DFT results

crystal; symmetry; system; measured; functional; remark; average volume per atom [Å³/atom]
La2GeMoO8; I-4; +0.8% biaxial strain in the (001) plane; -; r²SCAN; -; 13.8
rutile TiO2; -; -; volume 10.41 Å³/atom (diffraction); PBEsol; -; 10.3
Hf2ZrPt3Ni3Zn3; Imm2, #44; -; -; SG4; -; 14.9
Al2CF2; P-3m1, #164; -; -; LDA; -; 10.1
Ba2HfZrO6; Fm-3m; -2% biaxial strain in the (001) plane; -; MACE-MPA-0+D3(BJ) (machine-learned potential); -; 14.5
Ca2Au3Ga; Cm, #8; -; -; PET-OMat-S (machine-learned potential); -; 22.4
HfZnIn; P63/mmc; -; -; r²SCAN; -; 19.0
Zn2CdTeO6; R3, #146; -; -; SevenNet-l3i5+D3(BJ) (machine-learned potential); -; 11.9
Ti2Fe3P2; R3m, #160; -; -; r²SCAN; -; 11.9
SrIn2I4; C2/m, #12; at 1 GPa; -; r2SCAN+SOC; -; 40.9
Zr2InS4; P2/m, #10; -; -; HSE06; -; 25.7
Ni2In2SnSb; P-4m2; -; -; r²SCAN; -; 19.9
LaSnN; P4/nmm, #129; -; -; MS2; -; 24.7
SrAu2; Fd-3m, #227; -; SrAu2 (Imma): volume 24.15 Å³/atom (diffraction); optPBE-vdW; -; 23.9
MnCoNi4; Pmm2, #25; -; -; MEAM (force field); -; 11.2
SiC; Imm2, #44; +1.5% (010) biaxial strain; unstrained SiC (R3m): volume 10.33 Å³/atom (diffraction); r²SCAN; -; 11.2
Nb3SeS5; R3, #146; -; -; GFN1-xTB (tight binding); doubtful: it relaxed to a cell whose proportions differ from the given one's by over 8%; 16.1
TaMn4Ru; F-43m, #216; +1% (111) biaxial strain; -; r²SCAN; -; 12.3
Sc6N3SO2; C2/m; -; -; GAM; -; 12.7
CuAl3As2Se2; P-4m2, #115; -; -; PBEsol; -; 22.1
TiAg; Pmma, #51; +2.4% (010) biaxial strain; unstrained TiAg (P4/mmm): volume 17.17 Å³/atom (diffraction); PBEsol; -; 16.7
Au2ZnSiSe4; I-4, #82; -; -; PBEsol; -; 23.3
Tl2PbI4; C2/m; -; -; PBEsol; -; 42.6
TaNb2Sb3; Imm2, #44; -; -; SG4; -; 20.6